* X2-Lu₂SiO₅: HSE06 calculated Eg (direct) 6.32 eV [expt.: optical gap 6.6 eV (8 K)]
* (111̄) Tb₂Ir₂In surface (space group C2/c, #15): r²SCAN work function 3.54 eV
* Nb₂Zn₁₇ (space group R3̄m, #166): r²SCAN volume per atom 14.3 Å^3/atom
* Mn3Ni2RhP3 (space group Amm2): r²SCAN density 7.09 g cm⁻³, decomposition energy ΔEd (compound minus competing phases) 14 meV atom⁻¹, cohesive energy (E_coh) 4.51 eV/atom, DOS(EF) 0.34 per eV per atom